Simulation summary

DFT (PBEsol) gives InGa2BSb4 in No. 160 (at p = 1 GPa) a density of states within about 0.2 eV of the Fermi level of 0.086 states/eV per atom.

DFT (PBEsol) predicts that full-Heusler ZrCo2Ga in No. 225 (ε_biax = -2% in the (001) plane) has a density of states within about 0.2 eV of the Fermi level of 0.611 states/eV per atom, a mean Fermi velocity of 2.591 10⁵ m/s, a spin polarisation near the Fermi level of 39.49 %, a largest spin moment on one atom of 0.504 μB, a magnetocrystalline anisotropy (positive for an easy axis) of -0.002 meV/atom and a magnetocrystalline anisotropy per volume (positive for an easy axis) of -0.021 MJ/m³.

r2SCAN meta-GGA gives Fe6GaGe in No. 187 (ε_biax = -1% in the (0001) plane) a density of states within about 0.2 eV of the Fermi level of 0.548 states/eV per atom, a spin polarisation near the Fermi level of -25.12 %, a largest spin moment on one atom of 2.587 μB, an energy relative to the unstrained cell of 2.194 meV/atom and a mean in-plane stress, positive in tension of -3.076 GPa.

vdW-DF3-opt1 gives Ir2AgZn5 in No. 139 a density of states within about 0.2 eV of the Fermi level of 0.378 states/eV per atom.

rVV10 predicts that 1T-SiTe2 in P-3m1 (+1.2% uniaxial strain along [1-100]) has a density of states within about 0.2 eV of the Fermi level of 0.533 states/eV per atom, a mean Fermi velocity of 4.785 10⁵ m/s, an energy relative to the unstrained cell of 0.802 meV/atom and a uniaxial stress, positive in tension of 0.583 GPa.

AM05 predicts that AgSbTe2 in No. 65 (keeping the AuSbTe2 lattice) has a density of states within about 0.2 eV of the Fermi level of 0.408 states/eV per atom.

r2SCAN+rVV10 gives Sc4PtAg2Ga in No. 166 a density of states within about 0.2 eV of the Fermi level of 0.683 states/eV per atom.

r2SCAN meta-GGA predicts that Ca2SrCuO4 in No. 65 (keeping the Ca2CdCuO4 lattice) has a density of states within about 0.2 eV of the Fermi level of 0.145 states/eV per atom.

DFT (PBEsol) predicts that B19 TiAu in Pmma (+0.75% uniaxial strain along [010]) has a density of states within about 0.2 eV of the Fermi level of 0.976 states/eV per atom, a mean Fermi velocity of 3.100 10⁵ m/s, a spin polarisation near the Fermi level of 8.54 %, a largest spin moment on one atom of 0.432 μB, an energy relative to the unstrained cell of 0.244 meV/atom and a uniaxial stress, positive in tension of 0.653 GPa. As measured, unstrained TiAu (orthorhombic Pmma) has an ordered moment of 0.15 μB (for Ti, neutron diffraction).

r2SCAN meta-GGA gives Zr2HfPdSi4 in No. 6 (+2.4% strain applied along the [100] axis) a density of states within about 0.2 eV of the Fermi level of 0.415 states/eV per atom, an energy relative to the unstrained cell of 2.060 meV/atom and a uniaxial stress, positive in tension of 1.162 GPa.

AM05 gives beta-WB in Cmcm (-0.8% uniaxial strain along [010]) a density of states within about 0.2 eV of the Fermi level of 0.390 states/eV per atom and a mean Fermi velocity of 6.630 10⁵ m/s.

PBEsol+SOC gives U in Cmcm a density of states within about 0.2 eV of the Fermi level of 2.175 states/eV per atom, a mean Fermi velocity of 2.576 10⁵ m/s, a shear modulus (Hill average) of 127.0 GPa, a Young's modulus (Hill average) of 303.0 GPa, a Poisson's ratio (Hill average) of 0.193 and a longitudinal speed of sound in a polycrystal of 4.035 km/s. As measured, it has a shear modulus of 73.1 GPa (α), a Young's modulus of 205 GPa (polycrystal, 298 K, γ-extruded), a Poisson's ratio of 0.23 (orthorhombic) and a longitudinal speed of sound of 3370 m/s (α).

r2SCAN meta-GGA gives Fe3Sn2 in R-3m a density of states within about 0.2 eV of the Fermi level of 0.488 states/eV per atom, a spin polarisation near the Fermi level of -19.61 % and a largest spin moment on one atom of 2.465 μB. In experiments on it, the ordered moment is 2.1 μB (single crystal, for Fe, 5 K, saturation magnetization per Fe).

r2SCAN meta-GGA predicts that double perovskite Ba2CdReO6 has a density of states within about 0.2 eV of the Fermi level of 0.482 states/eV per atom, a spin polarisation near the Fermi level of 99.85 % and a largest spin moment on one atom of 0.796 μB.

DFT (PBEsol) predicts that ScCo3B2 in No. 191 (+0.75% [11-20]/[0001] shear strain) has a density of states within about 0.2 eV of the Fermi level of 0.520 states/eV per atom, an energy relative to the unstrained cell of 0.280 meV/atom and a shear stress of 1.206 GPa.

r2SCAN+D3(BJ) gives BaMgAgGa in R3m (at 3 GPa) a density of states within about 0.2 eV of the Fermi level of 0.569 states/eV per atom and a mean Fermi velocity of 3.642 10⁵ m/s.

WC predicts that Au5AgP in P4/mmm has a density of states within about 0.2 eV of the Fermi level of 0.325 states/eV per atom.

DFT (PBEsol) gives YSc2InN in No. 123 a density of states within about 0.2 eV of the Fermi level of 0.455 states/eV per atom.

DFT (PBEsol) predicts that Ta2CrTe6 in No. 12 has a density of states within about 0.2 eV of the Fermi level of 0.623 states/eV per atom, a spin polarisation near the Fermi level of 14.11 % and a largest spin moment on one atom of 3.325 μB.

r2SCAN+rVV10 predicts that MoMnCu6 in No. 187 (keeping the MoMnCo6 lattice) has a density of states within about 0.2 eV of the Fermi level of 0.566 states/eV per atom, a spin polarisation near the Fermi level of -25.98 % and a largest spin moment on one atom of 3.920 μB.

optB88-vdW gives Rh3Pt4 in Immm (at 8 GPa) a density of states within about 0.2 eV of the Fermi level of 1.743 states/eV per atom.

DFT-LDA gives GeSi2 in No. 180 a density of states within about 0.2 eV of the Fermi level of 0.370 states/eV per atom.

DFT (PBEsol) gives NiFe in No. 131 (initialized in the P42/mmc phase) a density of states within about 0.2 eV of the Fermi level of 0.746 states/eV per atom, a spin polarisation near the Fermi level of -43.26 % and a largest spin moment on one atom of 2.638 μB. In the lab, Fe0.5Ni0.5 (alloy, Fm-3m) shows an ordered moment of 2.6 μB (for Fe, neutron diffraction and magnetometry).

BEEF-vdW gives Ga2SeTe2 in No. 160 (keeping the Sb2SeTe2 lattice) (remark: doubtful: a control may not isolate what it is meant to, or may not be quite as described) a density of states within about 0.2 eV of the Fermi level of 0.399 states/eV per atom.